orthorhombic silver tantalum selenide AgTaSe3 in Cmcm
functional: r²SCAN+D4
remark: the crystal is unstable
ΔE for Se(s) release: -0.02 eV atom⁻¹

rhombohedral protactinium molybdenum oxide Pa2Mo2O11 in R-3m
functional: r²SCAN+D4
density: 5.10 g/cm^3
energy above the convex hull of competing phases: 37 meV atom⁻¹

K9Mg8Sb7O30 in Cm
functional: r²SCAN+rVV10
density: 4.03 g/cm^3
energy above the convex hull of competing phases: 22 meV atom⁻¹
cohesive energy E_c: 4.53 eV atom⁻¹

orthorhombic Sr-Cd-Bi compound Sr2CdBi2 in Cmc21
functional: hybrid DFT (HSE06)
calculated energy band gap: 0.46 eV

trigonal barium lead chloride Ba2PbCl6 in P31c
functional: hybrid DFT (HSE06)
calculated energy band gap: 4.82 eV

tetragonal thulium manganese germanide TmMnGe in P4/nmm
functional: DFT (r2SCAN)
remark: 4f moments left out
magnetic moment: 0.00 μ_B/atom

tetragonal lutetium uranium oxide LuUO4 in I4/mcm
functional: DFT (r2SCAN)
density: 10.54 g/cm^3
energy above the convex hull of competing phases: -49 meV atom⁻¹
cohesive energy E_c: 7.30 eV atom⁻¹

CaNi2Al3 in P6/mmm
functional: DFT (r2SCAN)
E_f: -0.48 eV atom⁻¹

SiNHCl7 in P1
functional: r²SCAN+D4
average volume per atom: 25.3 Å3/atom

CsCl-type CeTe
functional: DFT-PBE
density: 7.60 g/cm^3
energy above the convex hull of competing phases: 136 meV atom⁻¹
cohesive energy E_c: 4.64 eV atom⁻¹
total density of states (TDOS) at E_F: 4.44 per eV per atom

CdI2-type MgBr2
functional: hybrid DFT (HSE06)
calculated direct band gap: 5.49 eV
experiment: band gap 8.2 eV

monoclinic RbGeH3 in P21/m
functional: hybrid DFT (HSE06)
calculated direct band gap: 3.32 eV

Sr3Sc2Si3O12 in Ia-3d, compare: mixture
functional: RPBE
RPBE equilibrium volume: 13.05 Å3/atom
energy of formation E_f at the RPBE level: -2.941 eV atom⁻¹

orthorhombic strontium silver nickel oxide Sr3AgNiO5 in Imm2
functional: r²SCAN linear response, Monte Carlo
Néel temperature from linear-response theory: 29 K

triclinic yttrium zirconium silicide Y3Zr7Si8 in P1, species: O2
functional: DFT (r2SCAN)
energy release (−ΔE) on reactive uptake of O2: 12.00 eV per molecule
first-step O2 uptake by mass: 2.1 %

monoclinic lithium aluminum vanadium oxide Li5Al3V2O10 in C2/m
functional: constrained RPA (on PBEsol's bands without spin)
U_cRPA (frontier d bands): 4.3 eV
cRPA Hund's coupling J for the frontier d bands: 0.44 eV
U/W for the frontier d manifold in the constrained random-phase approximation: 3.95
energy needed to transfer an electron from one ion to another, normalized by its orbitals' broadening from hopping: 2.34

orthorhombic BaF2 in Pnma
functional: DFT-PBE
calculated direct band gap: 6.95 eV
experiment: BaF2 (Fm-3m): smallest direct gap 11.0 eV (far-UV reflectance)

rhombohedral thallium tantalum fluoride TlTaF6 in R-3
functional: hybrid DFT (HSE06)
magnetic moment: 0.00 μ_B/atom

orthorhombic potassium titanium bromide KTiBr3 in Pnma
functional: r²SCAN+rVV10
largest atom-resolved magnetic moment: 1.47 μ_B
magnetisation μ_0M: 0.00 T
energy of the lowest non-ferromagnetic order relative to the ferromagnetic state: -136 meV per magnetic atom

monoclinic Na2GeSi in C2/c
functional: hybrid DFT (HSE06)
calculated direct band gap: 1.46 eV

cubic B2O3 in I213
functional: DFT-PBE
average volume per atom: 16.5 Å3/atom
experiment: B2O3 (P3121): volume 9.05 Å³/atom (diffraction)

cubic cesium bismuth fluoride Cs13Bi3F4 in Im-3m
functional: DFT (r2SCAN)
shear modulus: 7 GPa
Young's modulus E: 17 GPa

tetragonal K8Ni2Se2Cl7 in I4/mmm
functional: DFT-PBE
E_f: -1.55 eV atom⁻¹

trigonal Co2SbO6 in P-31m
functional: r²SCAN+U
E_f: -1.22 eV atom⁻¹